Compound, Space group, experiment, Method, Result
MnSn(BO3)2, R-3, -, DFT-HSE06, calculated minimum direct band gap 4.14 eV; calculated band-gap energy (incl. SOC) 4.14 eV
Mg2Pd4InSb, R-3m, -, DFT-r2SCAN, average Bader charge of Mg 1.62 e; average Bader charge of Pd -0.93 e; average Bader charge of In 0.42 e; average Bader charge of Sb 0.06 e
CrO8Sr4Ta, Cmmm, -, r2SCAN+U, stiffness coefficient c44 68.3 GPa; stiffness coefficient c55 108 GPa; stiffness coefficient c66 69.8 GPa
Hf3N6NbSc2, C2/m, -, DFT-r2SCAN, N 2p orbital occupancy per atom 4.2; band center ε_2p − EF of occupied N states -5.27 eV
C2CaLi2O6, R-3, -, r2SCAN+rVV10 shifted to the HSE06 gap, threshold energy for direct absorption of 1 per micrometer 7.09 eV; calculated absorption edge offset above Eg 0.58 eV; threshold energy for direct absorption of 10 per micrometer 8.18 eV; direct contribution to the absorption coefficient at 589 nm 0.00 per μm; photovoltaic efficiency limit of a 0.5 μm film from direct optical transitions 0.0 %
triclinic CuO4W, -, "density 7.5 g/cm³ (298 K), bulk modulus 139 GPa (triclinic cuproscheelite, high-pressure powder x-ray diffraction)", DFT-r2SCAN, rigidity modulus 57.1 GPa; Young modulus 148 GPa; Poisson's ratio 0.29; ρ 7.74 g cm⁻³; bulk modulus of elasticity 86.8 GPa; elastic anisotropy (universal index) 2.3
LaPd4Se2, P42/mnm, -, DFT-r2SCAN, La-site Vzz 6.48 ×10²¹ V/m²; EFG asymmetry parameter η at the La site 0.21; La quadrupolar coupling magnitude 32.3 MHz; highest La NQR frequency 6.88 MHz; Se-site Vzz -20.8 ×10²¹ V/m²; EFG asymmetry parameter η at the Se site 0.21
La2Rh4Sn3Zn, P-4m2, -, DFT-r2SCAN, Im ε_inter at ħω = 0.5 eV 67; Im ε_inter at ħω = 0.75 eV 47; Im ε_inter at ħω = 1 eV 32; Im ε_inter at ħω = 1.25 eV 23; Im ε_inter at ħω = 1.5 eV 17; Im ε_inter at ħω = 2 eV 18
MgO6Pr2Pt, P21/c, -, DFT-r2SCAN, mh* (∥ b) 2.0 m0; hole mass 17° off the bc-plane normal 2.2 m0; hole mass 17° off the c-axis 2.4 m0
YCrOSe2, C2/m, -, DFT-r2SCAN, bulk/shear modulus ratio 1.86; longitudinal wave speed cL 5.39 km s⁻¹; speed of sound (transverse waves) 3.02 km s⁻¹; mean sound velocity vm 3.36 km s⁻¹; TD 384 K; minimal lattice thermal conductivity (k_min) 0.94 W m⁻¹ K⁻¹
ordered LaPt2Sn0.5Ge1.5, P-4m2, -, DFT-r2SCAN, Ge 4p PDOS at EF (states/eV/Ge atom) 0.48
C6FN2OS4, Cmc21, -, r2SCAN+rVV10, average Bader volume of C 7.8 Å^3; average Bader volume of O 16.1 Å^3; average Bader volume of N 14.6 Å^3; average Bader volume of S 21.5 Å^3; average Bader volume of F 13.8 Å^3